First-principles data

| Compound | Space group | System | lab value | Method | Volume [Å³/atom] |
|---|---|---|---|---|---|
| LuPbRbF6 | P1 | nonmagnetic calculation | - | DFT-PBE | 16.2 |
| Lu4N2S3 | Pnnm | - | - | hybrid DFT (HSE06) | 19.3 |
| FeZrP | Pnma | - | - | DFT (r2SCAN) | 14.6 |
| GeSbAsTe | R3m | - | - | vdW-DF3-opt2 | 26.9 |
| Mn2Ca3N2F4 | Immm | - | - | DFT (r2SCAN) | 13.6 |
| Cd4RbS4Br | P3m1 | - | - | DFT (r2SCAN) | 27.6 |
| BaLa3Fe4O12 | Cm | - | - | r2SCAN+U | 12.2 |
| Ni3Zr2Si | P63/mmc | - | - | r2SCAN+rVV10 | 13.9 |
| MgCuTe2 | I-42d | - | - | DFT-PBE | 30.0 |
| PH4Cl | F-43m | - | - | vdW-DF2 | 16.6 |
| BaLaTi2O6 | Fm-3m | - | - | r2SCAN+U | 12.5 |
| Mn2Sr7O11 | I4/mmm | - | - | DFT (r2SCAN) | 14.2 |
| AlCuSi2N4 | I-4 | - | - | DFT (r2SCAN) | 9.8 |
| HgCuMgSc | P4/nmm | nonmagnetic calculation | - | DFT (r2SCAN) | 18.2 |
| NiMoCl6 | C2 | - | - | r2SCAN+U | 25.1 |
| CdYKO3 | Cmcm | - | - | r2SCAN+rVV10 | 18.2 |
| T′-samarium copper oxide | I4/mmm | - | - | DFT (r2SCAN) | 13.1 |
| Pt2Na3RbC4 | P-3m1 | - | - | r2SCAN+rVV10 | 20.4 |
| HgLu2F8 | C2/m | - | - | DFT (r2SCAN) | 12.3 |
| Au2Pd3Ni2O8 | P-1 | - | - | r2SCAN+U | 13.8 |
| NaZnN | P4/nmm | - | - | DFT (r2SCAN) | 12.6 |
| Sr2AuP | R-3m | - | - | DFT (r2SCAN) | 31.5 |
| CuRe3Ti4 | Im-3m | - | - | DFT (r2SCAN) | 14.8 |
| Sn2ZnAg2Pd5 | I4/m | - | - | DFT (r2SCAN) | 16.2 |
| UZr2O6 | Pmmn | - | - | r2SCAN+rVV10 | 12.0 |
| lithium borofluoride | I41/amd | - | LiBF4 (P3121): volume = 12.67 Å³/atom (200 K, diffraction) | DFT (r2SCAN) | 9.5 |
| CaPtIn2 | Cmcm | - | - | DFT (r2SCAN) | 22.7 |
| Au2Cu3O6 | C2 | - | - | DFT (r2SCAN) | 12.5 |
| W9O24Cl5 | P2 | nonmagnetic calculation | - | DFT (r2SCAN) | 22.6 |
| hexagonal lanthanum tribromide | - | - | volume = 30.98 Å³/atom (diffraction) | r2SCAN+rVV10 | 31.0 |
| TiNiAs | P-62m | - | - | r2SCAN+rVV10 | 13.6 |
| RhLa4LiO8 | Cmmm | - | - | DFT (r2SCAN) | 14.7 |